DFT results

formula; space group; system; theory; result; measured
monoclinic Li₅AlO₄ (pentalithium aluminate); P2/m, monoclinic; -; WC; calculated band gap 4.8 eV; -
hexagonal LaRh₂Zn₃; P6/mmm, hexagonal; -; HSE06; density of states within about 0.2 eV of the Fermi level 0.513 states/eV per atom; -
orthorhombic NbP (niobium phosphide); Cmcm, orthorhombic; -; r2SCAN; calculated band gap 0.0 eV; NbP (I41md): band gap 0 eV (a metal, no gap)
tetragonal YScIn₂N₄; I4/mmm, tetragonal; at 8 GPa; HSE06; lowest optical phonon at the zone centre (negative if imaginary) 138.1 cm⁻¹; -
orthorhombic Ga₃NSb₂; Pmm2, orthorhombic; in the Ga₃NAs₂ lattice; r2SCAN; density of states within about 0.4 eV of the Fermi level 0.156 states/eV per atom; -
tetragonal TiRu₄Al₃; P4/mmm, tetragonal; -; PBEsol; formation energy -0.7 eV/atom; -
orthorhombic Au₂AgCu; Immm, orthorhombic; -; PBEsol; "density 15.08 g/cm³; mean distance to the nearest neighbour 2.793 Å; lattice constant a 3.959 Å; lattice constant b 3.983 Å; lattice constant c 7.894 Å; mean distance from the Cu site to its 12 nearest neighbours 2.802 Å"; -
monoclinic HfTaNbSi₆; P2, monoclinic; -; r2SCAN+D3(BJ); volume 15 Å³/atom; -
rhombohedral Sr₃V₂O₈ (strontium orthovanadate); R3̄m, rhombohedral; (101̄0) biaxial strain, ε = -1.5%; HSE06; calculated band gap 5.3 eV; unstrained Sr3V2O8 (rhombohedral, R-3m): optical gap 3.85 eV (fundamental absorption boundary, optical absorption)
monoclinic Ca₂CdI₅Br; Cm, monoclinic; -; r2SCAN+D3(BJ); "highest zone-centre vibration of the computed cell 215.3 cm⁻¹; energy of mixing from Ca2CdI6 and Ca2CdBr6 in the C2/m structure 2.282 meV/atom"; -
cubic Zr₆GaSb; Pm3̄, cubic; -; PBEsol; "Poisson's ratio (Hill average) 0.319; longitudinal speed of sound in a polycrystal 4.825 km/s; transverse speed of sound in a polycrystal 2.485 km/s; elastic Debye temperature 301.5 K"; -
KBrI2; P63/mmc; -; LDA; formation energy -1.0 eV/atom; -
Sc2HfN; Immm; -; SG4; "density of states within about 0.2 eV of the Fermi level 0.816 states/eV per atom; mean Fermi velocity 2.797 10⁵ m/s"; -
FeGa2Si; P63/mmc; -1.2% biaxial strain in the (0001) plane; PET-OMat-S (machine-learned potential); lowest optical phonon at the zone centre (negative if imaginary) 98.21 cm⁻¹; -
orthorhombic Al₃RhGa₂; Immm, orthorhombic; -; HSE06; volume 16 Å³/atom; -
HgCd2ZnTe4; I-4; -; PBEsol; "lowest optical phonon at the zone centre (negative if imaginary) 30.81 cm⁻¹; mean lattice thermal conductivity at 300 K 2.141 W/(m K); lattice thermal conductivity across the c axis at 300 K 2.263 W/(m K); lattice thermal conductivity along the c axis at 300 K 1.898 W/(m K); mean lattice thermal conductivity at 300 K with a single isotope of each element 2.151 W/(m K)"; -